Simulation summary

compound; space group; system; theory; remark; result; experimental value
InGa₂P₃; Imm2, #44; -1% biaxial strain in the (001) plane; HSE06@PBE; -; computed smallest direct gap 2.150 eV; -
L10 NiFe; P4/mmm, #123; -2.4% biaxial strain in the (001) plane; MEAM (force field); -; volume 11.1 Å³ per atom; unstrained NiFe (P4/mmm): volume 11.49 Å³/atom (diffraction)
BaPbO3; Imma; +0.8% biaxial strain in the (001) plane; DFT (PBEsol); -; volume 16.2 Å³ per atom; unstrained BaPbO3 (Imma): volume 15.44 Å³/atom (diffraction)
zinc-blende SiGe; -; -; AM05; without LO-TO splitting; highest zone-center phonon 412 cm⁻¹; Si0.5Ge0.5 (diamond-type random alloy, Fd-3m): highest zone-centre phonon 490 cm⁻¹ (film, 300 K, Raman scattering)
LaYCr₂O₆; R3, #146; at 5 GPa; DFT (r2SCAN); doubtful; electron effective mass 0.96 electron masses; -
Co5CuSn6; P-3m1; -; MS2; -; density of states within about 0.4 eV of the Fermi level 0.690 states/eV per atom; -
Gd₂CoTiO₆; Fm-3m, #225; -; DFT (PBEsol); -; formation energy -2.73 eV per atom; -
NbRuCo; Imma; +1% biaxial strain in the (100) plane; PET-OMat-S (machine-learned potential); -; volume 14.3 Å³ per atom; -
InGa3Sb2N6; P3m1; -; PET-OMAD-S (machine-learned potential); -; volume 14.1 Å³ per atom; -
α-LiAlO₂; -; -; DFT-LDA; -; volume 7.8 Å³ per atom; LiAlO2 (P41212): volume 10.43 Å³/atom (345 K, diffraction)
Na₂TaBiO₆; P4/mmm, #123; -2% uniaxial strain along [100]; DFT (PBEsol); doubtful; density of states within about 0.2 eV of the Fermi level 0.183 states/eV per atom; -
GeBi₂Te₄; -; ultrathin sheet; DFT (r2SCAN); doubtful; electron affinity 4.83 eV; -
B-Nb₂O₅; C2/c, #15; -0.8% uniaxial strain along [010]; DFT (r2SCAN); -; computed smallest direct gap 3.192 eV; unstrained Nb2O5 (orthorhombic, Pbam): band gap 3.5 eV
Co₅PdNi; Cm, #8; +2% biaxial strain in the (001) plane; MACE-MPA-0 (machine-learned potential); -; volume 11.9 Å³ per atom; -
MoVS2Se2; P-6m2; -0.75% biaxial strain in the (0001) plane; PBE+D3(BJ); -; volume 17.7 Å³ per atom; -
Sr3Ru2O7; I4/mmm; -; DFT (PBEsol); -; volume 12.9 Å³ per atom; volume 12.96 Å³/atom (diffraction)
GaAl₂B₂As₅; Imm2, #44; -3% uniaxial strain along [100], other dimensions held; DFT (r2SCAN); -; "mean distance to the nearest neighbour 2.258 Å; shortest distance from As to its first shell of neighbours 2.136 Å; longest distance from As to its first shell of neighbours 2.390 Å"; -
AgCu₅Sb₂; Amm2, #38; +2% biaxial strain in the (001) plane, other dimensions held; DFT (PBE); -; "mean distance to the nearest neighbour 2.632 Å; shortest distance from Sb to its first shell of neighbours 2.769 Å; longest distance from Sb to its first shell of neighbours 3.316 Å"; -
BaPd₅; P6/mmm, #191; -; DFT (PBEsol); -; computed band gap 0.00 eV; -
Eu₆Si₅C₂; Pmmn, #59; -; PBE+U; -; magnetic moment 3.30 μB per atom; -
LiCuS; F-43m, #216; at 8 GPa; PBEsol+U; -; volume 12.8 Å³ per atom; -
TaMoN₂; Pmm2, #25; -; DFT (PBE); -; "density 11.96 g/cm³; mean distance to the nearest neighbour 2.204 Å; lattice constant a 2.874 Å; lattice constant b 2.916 Å; lattice constant c 5.051 Å; mean distance from the Mo site to its 6 nearest neighbours 2.222 Å"; -
Ni₂AsSb; P-6m2, #187; -; DFT (PBEsol); -; bulk modulus 141 GPa; -
zinc-blende GaP; -; -; PET-MAD-S 1.6 (machine-learned potential); -; volume 20.2 Å³ per atom; volume 20.24 Å³/atom (diffraction)
HfS₂; -; ultrathin sheet; MS2; -; ionization energy 6.63 eV; -
TaS2; -; sheet, +0.8% biaxial strain in its plane; DFT (PBE); -; work function 5.93 eV; -
ThFe₄Al₈; I4/mmm, #139; +0.75% uniaxial strain along [110]; MACE-MPA-0 (machine-learned potential); -; volume 15.1 Å³ per atom; -
AgBiNF; P3m1, #156; -; PBEsol+D3(BJ); -; "density of states within about 0.2 eV of the Fermi level 0.514 states/eV per atom; mean Fermi velocity 4.828 10⁵ m/s"; -
PtCo₃GeSi₃; Pm, #6; +2.4% biaxial strain in the (001) plane, other dimensions held; vdW-DF-cx; -; density of states at the Fermi level 0.383 states/eV per atom; -
HgSiNBi; P3m1, #156; -; MACE-MPA-0 (machine-learned potential); -; volume 23.4 Å³ per atom; -
Al₂PAs; P-4m2, #115; +1.2% biaxial strain in the (001) plane; optB86b-vdW; -; volume 22.2 Å³ per atom; -
NaBr; Fm-3m, #225; on the lattice of AgBr; hybrid DFT (HSE06); -; computed band gap 5.71 eV; unstrained NaBr (NaCl structure, Fm-3m): band gap 7.5 eV (approximate value)